Q: What does RPBE give for a (112) slab of DyNi2B2C (dysprosium nickel borocarbide) [I4/mmm, No. 139]?
A: The adsorption energy of atomic hydrogen at the GGA-RPBE level is -0.559 eV, the RPBE adsorption energy of CO is -1.50 eV and the RPBE adsorption energy difference ΔE_H − ΔE_CO is 0.94 eV.

Task: estimate the r2SCAN+rVV10 result for Sr2CuAl7 [P-4m2, No. 115].
Answer: ρ_calc 3.35 g cm⁻³, energy above the lowest-energy combination of other phases 45 meV per atom, cohesive energy of the solid 3.67 eV per atom and density of states at the Fermi level 0.26 per eV per atom

Q: What does r2SCAN give for β-barium tetraborate?
A: The net magnetization is 0.00 μ_B/atom.

Q: What does r2SCAN give for Sr2La8TiSi5O26 [P1, No. 1]?
A: The B0 is 120 GPa.

Task: estimate the r2SCAN result for the (01-12) surface of Zn3InGaO6 [R3m] (remark: may be polar).
Answer: surface energy per unit area 1.47 J m⁻²

Q: What does r2SCAN+rVV10 give for CsInTe [Cmcm, No. 63]?
A: The heat of formation is -0.84 eV per atom.

Task: estimate the r2SCAN result for Bi2SnS4 [R-3m, No. 166].
Answer: net magnetization 0.00 μ_B/atom

Q: What does HSE06 give for olivine-type Mg2SnSe4?
A: The theoretical minimum direct band gap is 2.36 eV.

Task: estimate the r2SCAN result for Ga7WSi8O28 [P1].
Answer: ρ_calc 4.62 g cm⁻³, energy above the lowest-energy combination of other phases 94 meV per atom and cohesive energy of the solid 5.78 eV per atom

Task: estimate the r2SCAN result for the (310) surface of Ag2MoO4 [Fd-3m].
Answer: surface energy per unit area 0.47 J m⁻²

Task: estimate the r2SCAN+rVV10 result for a (041) slab of Hf6Zr3N [Cmc2_1, No. 36].
Answer: surface energy per unit area 2.28 J m⁻²

Task: estimate the r2SCAN+rVV10 result for Pb4(CO3)I6·H2O [P2_1/m, No. 11].
Answer: net magnetization 0.00 μ_B/atom

Q: What does r2SCAN give for a (103) slab of HfMoTc [Imma, No. 74]?
A: The workfunction is 4.10 eV.

Task: estimate the r2SCAN+rVV10 result for BaMgTe2 [Pnma].
Answer: net magnetization 0.00 μ_B/atom

Q: What does r2SCAN+rVV10 give for BiIn2Te3 [P-3m1, No. 164]?
A: The net magnetization is 0.00 μ_B/atom.

Q: What does DD-RSH-CAM give for sodalite-type tetracalcium trialuminate?
A: The theoretical Eg (DD-RSH-CAM) is 8.01 eV.

Q: What does r2SCAN give for Ca7ZnTa32O88 [P312, No. 149] (non-spin-polarized)?
A: The heat of formation is -3.17 eV per atom.

Q: What does r2SCAN give for a neutral In-site vacancy in CaPtIn2 [Cmcm, No. 63]?
A: The total magnetic moment difference (cell with one vacancy minus perfect cell) is 0.00 Bohr magnetons.

Task: estimate the r2SCAN result for V4SiC3 [P6_3/mmc, No. 194].
Answer: volume per atom 10.1 A^3/atom

Task: estimate the r2SCAN+rVV10 result for Tm2InTe [Cmcm, No. 63] (remark: 4f moments left out).
Answer: net magnetization 0.00 μ_B/atom

Q: What does r2SCAN+U give for a neutral O vacancy in NiTaO4 [I41md]?
A: The total magnetic moment difference (cell with one vacancy minus perfect cell) is 2 Bohr magnetons.

Q: What does the study of a defect (r2SCAN, against HSE06's band edges) give for a Zn dopant on a B site in cubic boron nitride?
A: The E_form (mid-gap Fermi level, growth conditions favoring the defect) is 4.62 eV.

Q: What does HSE06 give for In5P3Te3 [Pmm2, No. 25]?
A: The theoretical band-gap energy is 0.31 eV.

Task: estimate the r2SCAN+rVV10 result for Ta5W [C2/m, No. 12].
Answer: net magnetization 0.00 μ_B/atom

Q: What does r2SCAN give for Ag2Al3 [Immm, No. 71]?
A: The heat of formation is -0.01 eV per atom.

Task: estimate the r2SCAN result for Cd3ReO6 [P2_1/c, No. 14].
Answer: net magnetization 0.00 μ_B/atom

Q: What does HSE06 give for CaThNb2O8 [C2, No. 5]?
A: The theoretical minimum direct band gap is 5.50 eV.

Task: estimate the r2SCAN+rVV10 result for a (112) slab of MgSeO4 (magnesium selenate) [Cmcm, No. 63].
Answer: electron affinity Eea calculated with a semilocal XC functional 4.68 eV and semilocal ionization energy 8.64 eV

Q: What does r2SCAN give for Hf3V2Ge3 [P6_3/mcm, No. 193]?
A: The B0 is 142 GPa.

Task: estimate the r2SCAN result for a (110) slab of BaPd3Sn [Imma, No. 74].
Answer: workfunction 3.65 eV

Task: estimate the r2SCAN result for CuFeSe2 (copper iron selenide) [P-42m, No. 111].
Answer: volume per atom 20.8 A^3/atom
When CuFeSe2 (P-42c) is measured, the volume is 21.12 Å³/atom (diffraction).

Task: estimate the r2SCAN+rVV10 result for InGe2SbTe5 [P3m1, No. 156].
Answer: B0 33 GPa